{"formula": "AuCa2Pt", "sg": "Amm2", "xc": "r2SCAN+SOC", "volume [Å³ per atom]": 23.9}
{"formula": "InO2Sc", "sg": "R-3m", "xc": "SevenNet-l3i5 (machine-learned potential)", "volume [Å³ per atom]": 16.0}
{"formula": "Al2InP3", "sg": "I-4m2", "case": "+1% biaxial strain parallel to (001)", "xc": "r2SCAN", "volume [Å³ per atom]": 22.3}
{"formula": "NbTiVW", "sg": "F-43m", "case": "at 6 GPa", "xc": "OFR2", "volume [Å³ per atom]": 15.2}
{"formula": "NbNiRuW", "sg": "P-1", "xc": "PBEsol", "volume [Å³ per atom]": 14.1}
{"formula": "AgI2Tl", "sg": "I4/mcm", "case": "at 1 GPa", "xc": "PET-OMat-S (machine-learned potential)", "volume [Å³ per atom]": 33.7, "experiment": "AgI2Tl (I4/mcm) at ambient pressure: volume 33.30 Å³/atom (diffraction)"}
{"formula": "Mo2Se5Ta2Te3", "sg": "P3m1", "xc": "rVV10", "volume [Å³ per atom]": 24.1}
{"formula": "Hf2MoZr", "sg": "P4/mmm", "xc": "HSE06", "volume [Å³ per atom]": 20.8}
{"formula": "KPZn", "sg": "P4/nmm", "xc": "PBEsol", "volume [Å³ per atom]": 21.9, "experiment": "KPZn (P63/mmc): volume 24.48 Å³/atom (diffraction)"}
{"formula": "Ca2O2BrCl", "sg": "C2/m", "xc": "HSE06+D3(BJ)", "volume [Å³ per atom]": 19.8}
{"formula": "MgPb2I6", "sg": "C2/m", "case": "+1.5% uniaxial strain along [010]", "xc": "HSE06+D3(BJ)", "volume [Å³ per atom]": 38.2}
{"formula": "AlFe2Zr2", "sg": "C2/m", "xc": "PBEsol", "volume [Å³ per atom]": 15.7}
{"formula": "AlNi2Y", "sg": "P63/mmc", "xc": "r2SCAN", "volume [Å³ per atom]": 16.5}
{"formula": "CHf2N2V", "sg": "Imm2", "xc": "SevenNet-l3i5 (machine-learned potential)", "remark": "not the ground state", "volume [Å³ per atom]": 11.1}
{"formula": "Br6CdGe", "sg": "R-3", "xc": "PBEsol", "volume [Å³ per atom]": 27.3}
{"formula": "Zn3PI3", "sg": "Pm", "case": "-1.2% uniaxial strain along [100]", "xc": "LDA", "volume [Å³ per atom]": 27.9}
{"formula": "BaCl2HgO2Sn", "sg": "Cm", "xc": "PBEsol", "remark": "doubtful", "volume [Å³ per atom]": 22.3}
{"formula": "InLaSe2", "sg": "R-3m", "xc": "r2SCAN", "volume [Å³ per atom]": 31.9}
{"formula": "Al4S3Se3", "sg": "Cm", "case": "-0.5% uniaxial strain parallel to [001]", "xc": "r2SCAN+D3(BJ)", "volume [Å³ per atom]": 21.1}
{"formula": "N3NbZr2", "sg": "P-3m1", "xc": "r2SCAN", "volume [Å³ per atom]": 11.6}
{"formula": "GeLa2Ni3", "sg": "P-6m2", "case": "+0.5% biaxial strain parallel to (0001)", "xc": "r2SCAN", "volume [Å³ per atom]": 20.2}
{"formula": "K2O2Zn", "sg": "Ibam", "xc": "PBEsol", "volume [Å³ per atom]": 16.5}
{"formula": "4H-CSi", "case": "at 10 GPa", "xc": "GFN1-xTB (tight binding)", "volume [Å³ per atom]": 10.8, "experiment": "CSi (R3m) at ambient pressure: volume 10.36 Å³/atom (diffraction)"}
{"formula": "MgPt3S8", "sg": "R-3m", "xc": "HSE06+D3(BJ)", "volume [Å³ per atom]": 17.9}
{"formula": "K2InBr5", "sg": "C2", "xc": "r2SCAN+D4", "volume [Å³ per atom]": 39.1}
{"formula": "kesterite BeCu2S4Sn", "xc": "HSE06", "volume [Å³ per atom]": 18.6}
{"formula": "Al5InMg2", "sg": "C222", "xc": "r2SCAN", "volume [Å³ per atom]": 18.4}
{"formula": "Pb2Ge2STe3", "sg": "R3m", "xc": "r2SCAN", "volume [Å³ per atom]": 29.7}
{"formula": "SnVS4", "sg": "R3m", "xc": "LDA", "remark": "doubtful: it relaxed to a cell whose proportions differ from the given one's by over 8%", "volume [Å³ per atom]": 17.8}
{"formula": "BiLa2O2", "sg": "I4/mmm", "xc": "PET-OMAD-S (machine-learned potential)", "volume [Å³ per atom]": 23.4}
{"formula": "Hg2Se3Zn", "sg": "P3m1", "xc": "CHGNet 0.3.0 (machine-learned potential)", "volume [Å³ per atom]": 28.2}
{"formula": "CuNbO3", "sg": "C2/m", "case": "+2% biaxial strain in the (001) plane", "xc": "r2SCAN", "volume [Å³ per atom]": 14.2, "experiment": "unstrained CuNbO3 (C2/m): volume 13.54 Å³/atom (diffraction)"}